Computed values

## polar orthorhombic zirconia(1 0 0) surface, 13.1 Å thick layer
r²SCAN results
surface energy: 1.49 J m⁻²
expt.: ZrO2 (monoclinic, P21/c): mean surface energy = 2.9 J/m² (surface enthalpy, hydrated surface, averaged over facets, calorimetry on nanoparticles)

## chalcopyrite CuGaS2 (I-42d)
GGA-PBE results
calculated energy gap: 0.58 eV
expt.: band gap = 2.53 eV

## orthorhombic lithium orthozirconate (Cmcm), N-for-O substitution (NO) (site 1 of 2), N doping level: 12.5%
GGA-PBEsol results
cell spin magnetic moment: 1 μB
largest on-site spin moment: 0.525 μB

## triclinic Sb4 Se3 Te3 (P-1), neutral vacancy on the Se sublattice (VSe) (3-fold site), 30-atom cell, μi = μi(pure element)
PBE+D4 results
remark: doubtful: it includes the strain energy of another functional's geometry
defect formation enthalpy ΔHf: 1.70 eV

## wurtzite aluminum antimonide
rSCAN results
mean atomic volume: 29.5 Å³ per atom
expt.: AlSb (F-43m): volume = 28.86 Å³/atom (diffraction)

## monoclinic Pt2 S3 Se3 Sn1 (Cm), 2D sheet, N = 2 layers
PBE+D3(BJ) results
calculated lowest direct band-gap energy E_dir: 1.102 eV

## Li2ZrTeO6 (R3), neutral Te vacancy, 40-atom cell, from the pure elements
GGA-PBEsol results
remark: doubtful: it includes the strain energy of another functional's geometry
defect formation enthalpy ΔHf: 14.57 eV

## Ga3As2Sb (P3m1), (11-20) surface, 4.2 Å film
GGA-PBE results
CBM depth below vacuum: 3.82 eV

## tetragonal stannous fluoride (P41212)
PBE0@PBE results
calculated energy gap: 4.91 eV

## rhombohedral C3 W2 Zr2 (R3m), neutral vacancy on the C sublattice (VC) (site 1 of 3), 28-atom cell, μi = μi(pure element)
r²SCAN results
defect formation enthalpy ΔHf: 1.92 eV

## orthorhombic Nb2 Re2 Sc1 Ta1 (Imm2)
GGA-PBE results
volumetric mass density: 11.97 g cm⁻³
mean distance to the closest neighbouring atom: 2.802 Å
a-axis lattice constant: 5.301 Å
lattice constant b: 5.459 Å
unit-cell edge length c: 7.516 Å
average nearest-neighbor distance around Nb (CN = 6): 2.692 Å

## monoclinic Si1 Sn1 (Cm), neutral vacancy on the Si sublattice (VSi) (site 2 of 5), 30-atom supercell, Sn-rich conditions
revPBE+D3(BJ) results
defect formation enthalpy ΔHf: 1.90 eV

## WMoSe4 (Cm), sheet, 2 layers
PBE0@PBE results
remark: doubtful
IP: 5.57 eV

## zinc-blende InAs (F-43m)
r²SCAN results
mean atomic volume: 28.5 Å³ per atom
expt.: volume = 27.79 Å³/atom (diffraction)

## monoclinic Ge3 N8 Si2 Sn1 (Pm), neutral vacancy on the N sublattice (VN) (site 8 of 8), 28-atom host supercell
GGA-PBE results
average outward displacement of the defect's nearest neighbors: -0.042 Å
maximum host-atom displacement Δr_max: 0.180 Å

## orthorhombic Ta1 W1(0 1 0) surface (Cmmm), 11.4 Å thick layer
GGA-PBEsol results
mean distance to the closest neighbouring atom: 2.734 Å
distance between the top and bottom atomic planes of the slab: 9.184 Å
shortest interatomic distance d_min: 2.684 Å